Simulation summary

Q: What does r²SCAN give for PrMn2Si2 (I4/mmm)?
A: The shear elastic modulus is 69 GPa and the Young's modulus E is 164 GPa.

Q: What does r²SCAN give for LaCdTl (#194)?
A: The shear elastic modulus is 33 GPa and the Young's modulus E is 82 GPa.

Task: estimate the r²SCAN result for NaVO2F2 (P2/c).
Answer: shear elastic modulus 25 GPa and Young's modulus E 66 GPa

Q: What does r²SCAN give for VNiGe (Pnma)?
A: The shear elastic modulus is 86 GPa and the Young's modulus E is 218 GPa.

Task: estimate the r2SCAN+U result for ZnCoFe$_{4}$O$_{8}$ (#216).
Answer: shear elastic modulus 74 GPa and Young's modulus E 195 GPa
In the lab, Co0.5Zn0.5Fe2O4 (alloy, Fd-3m) shows a Young's modulus of 164 GPa (polycrystal, sintered, measured density 5.19 g/cm3).

Q: What does r²SCAN give for Mg$_{6}$RhAg$_{5}$ (#71)?
A: The shear elastic modulus is 30 GPa and the Young's modulus E is 81 GPa.

Q: What does r2SCAN+rVV10 give for SrCu$_{2}$GeSe$_{4}$ (#40)?
A: The shear elastic modulus is 26 GPa and the Young's modulus E is 67 GPa.

Task: estimate the r²SCAN result for SmPd2Ge (Pnma).
Answer: shear elastic modulus 40 GPa and Young's modulus E 109 GPa

Task: estimate the r2SCAN+U result for Na$_{4}$CuO$_{3}$ (#9).
Answer: shear elastic modulus 18 GPa and Young's modulus E 48 GPa

Task: estimate the PBEsol result for La$_{2}$Te (#62).
Answer: shear elastic modulus 20 GPa and Young's modulus E 52 GPa

Task: estimate the r2SCAN+rVV10 result for La2PbSi2 (Cmmm).
Answer: shear elastic modulus 21 GPa and Young's modulus E 58 GPa

Q: What does r²SCAN give for PdCd$_{2}$In (#194)?
A: The shear elastic modulus is 30 GPa and the Young's modulus E is 81 GPa.

Task: estimate the r²SCAN result for K$_{3}$Sr$_{2}$SbO$_{6}$ (#12).
Answer: shear elastic modulus 37 GPa and Young's modulus E 95 GPa

Q: What does r2SCAN+rVV10 give for TlCu$_{2}$Se$_{2}$ (#139)?
A: The shear elastic modulus is 20 GPa and the Young's modulus E is 53 GPa.

Task: estimate the r2SCAN+D4 result for Te$_{2}$O$_{3}$F$_{2}$ (#2).
Answer: shear elastic modulus 23 GPa and Young's modulus E 54 GPa

Task: estimate the r²SCAN result for Zr3Cu4Si4 (Immm).
Answer: shear elastic modulus 93 GPa and Young's modulus E 233 GPa

Task: estimate the r²SCAN result for BiAl(BO3)2 (C2).
Answer: shear elastic modulus 20 GPa and Young's modulus E 50 GPa

Task: estimate the r²SCAN result for Fe$_{6}$Si$_{2}$B (#189).
Answer: shear elastic modulus 105 GPa and Young's modulus E 270 GPa

Q: What does r2SCAN+rVV10 give for CuZn2AlS4 (I-42m)?
A: The shear elastic modulus is 36 GPa and the Young's modulus E is 96 GPa.

Task: estimate the r2SCAN+U result for Fe$_{5}$Nb(PO$_{4}$)$_{6}$ (#146).
Answer: shear elastic modulus 49 GPa and Young's modulus E 132 GPa

Q: What does r²SCAN give for La$_{5}$Cu$_{2}$Au$_{3}$Al$_{15}$ (#107)?
A: The shear elastic modulus is 55 GPa and the Young's modulus E is 137 GPa.

Q: What does r2SCAN+U give for olivine lithium iron arsenate (#62)?
A: The shear elastic modulus is 44 GPa and the Young's modulus E is 114 GPa.

Task: estimate the r²SCAN result for TiRu$_{3}$C (#221).
Answer: shear elastic modulus 181 GPa and Young's modulus E 449 GPa

Q: What does r²SCAN give for Mn$_{4}$FeGe (#65)?
A: The shear elastic modulus is 59 GPa and the Young's modulus E is 148 GPa.

Q: What does r²SCAN give for AuPb (#194)?
A: The shear elastic modulus is 17 GPa and the Young's modulus E is 47 GPa.

Task: estimate the r²SCAN result for Na$_{2}$CuAs (#63).
Answer: shear elastic modulus 21 GPa and Young's modulus E 53 GPa

Q: What does r2SCAN+U give for BaBi3Fe3TiO12 (R3)?
A: The shear elastic modulus is 49 GPa and the Young's modulus E is 128 GPa.

Q: What does r²SCAN give for F6 K3 Tb1 (P2$_{1}$/c, No. 14)?
A: The shear elastic modulus is 14 GPa and the Young's modulus E is 37 GPa.

Q: What does r2SCAN+rVV10 give for La$_{4}$Te$_{3}$ (#220)?
A: The shear elastic modulus is 34 GPa and the Young's modulus E is 87 GPa.

Q: What does r²SCAN give for β-gallium(III) selenide?
A: The shear elastic modulus is 23 GPa and the Young's modulus E is 57 GPa.
Experiment gives Ga2Se3 (F-43m) a Young's modulus of 60.5 GPa (Berkovich nanoindentation).

Task: estimate the r²SCAN result for thallium phosphide (#216).
Answer: shear elastic modulus 27 GPa and Young's modulus E 70 GPa

Task: estimate the r²SCAN result for Pd2As (P-62m).
Answer: shear elastic modulus 16 GPa and Young's modulus E 45 GPa